Computed values

Ti<sub>4</sub>NiPt<sub>3</sub>Ge<sub>4</sub> in No. 215
functional: r2SCAN+rVV10
V/N: 16.8 A^3/atom

cubic rhenium trioxide in No. 221, sulfur substituting for oxygen, 1 in 24
functional: DFT (PBEsol)
DOS within ~0.4 eV of E<sub>F</sub>: 0.262 states/eV per atom

ScAg<sub>2</sub>ZnF<sub>7</sub> in No. 44, indium substituting for zinc, 1 in 4
functional: DFT-LDA
theoretical widest band gap in the vicinity of the Fermi level: 0.972 eV
theoretical gap between the highest occupied and lowest unoccupied levels: 0.000 eV

LaPdMnGe<sub>2</sub> in No. 119
functional: SevenNet-l3i5 (machine-learned potential)
remark: without LO-TO splitting
top zone-centre optical mode: 199 1/cm

Nb<sub>2</sub>CrMn in No. 123, neutral antisite chromium on the niobium sublattice, 32-atom cell, from the pure elements
functional: SCAN+rVV10
remark: doubtful: it includes the strain energy of another functional's geometry
E<sub>f</sub>: 1.18 eV

ZnMn<sub>2</sub>Te<sub>4</sub> in No. 141, cadmium substituting for zinc, 1 in 4
functional: HSE06 hybrid DFT
DOS within ~0.4 eV of E<sub>F</sub>: 0.318 states/eV per atom
near-E<sub>F</sub> spin polarization: 92.85 %
total magnetic moment per cell: 32 μB
largest on-site spin moment: 4.444 μB

Sc2RhZn in Fm-3m, (110) surface, 4.6 Å film
functional: optB86b-vdW
work function φ: 3.51 eV

GaAlSTeSe in No. 1
functional: MS2
remark: doubtful: it includes the strain energy of another functional's geometry
ΔH<sub>mix</sub> relative to GaAlSSe<sub>2</sub> (Cc) and GaAlSTe<sub>2</sub> (Cc): 8.662 meV atom⁻¹

MoIr<sub>2</sub>Al(110) surface in No. 123, 8.0 Å film
functional: HSE06 hybrid DFT
theoretical E<sub>g</sub>: 0.00 eV

RbGeH<sub>3</sub> (germylrubidium) in No. 11
functional: PET-OMat-S+D3(BJ) (machine-learned potential)
V/N: 18.2 A^3/atom

MnMo<sub>5</sub>Ru<sub>2</sub>C<sub>4</sub>N<sub>4</sub> in No. 156, close pair
functional: SCAN+rVV10
DOS within ~0.4 eV of E<sub>F</sub>: 0.521 states/eV per atom

Rb<sub>2</sub>TeBr<sub>6</sub> (rubidium hexabromotellurate) in No. 87, (101) surface plane, 18.6 Å film
functional: r2SCAN meta-GGA
theoretical E<sub>g</sub>: 2.33 eV
lab value: bulk Rb2TeBr6 (Fm-3m): optical gap 2.07 eV (powder, UV-visible absorption edge)

MgCu2SnSe4 in P-42m, S substituting for Se, 1 in 16
functional: optPBE-vdW
remark: doubtful: the average over energy may be far from the value at the Fermi level itself, and can even change the other way
DOS within ~0.4 eV of E<sub>F</sub>: 0.231 states/eV per atom

ordered Ba<sub>0.25</sub>Sr<sub>0.75</sub>CuO<sub>2</sub> in No. 8
functional: DFT (PBEsol)
mean bond length at the Sr site for 7-fold coordination: 2.629 Å
mean bond length at the Ba site for 7-fold coordination: 2.670 Å

TiSi3TaC5 in P3m1, neutral C vacancy (site 1 of 5), 40-atom cell, from the pure elements
functional: DFT (PBEsol)
E<sub>f</sub>: 0.84 eV

Hf<sub>3</sub>Sn<sub>2</sub>Se<sub>5</sub>Te<sub>5</sub> in No. 1, neutral tellurium self-interstitial, 30-atom cell, from the pure elements
functional: rev-vdW-DF2
remark: doubtful: it includes the strain energy of another functional's geometry
E<sub>f</sub>: 0.99 eV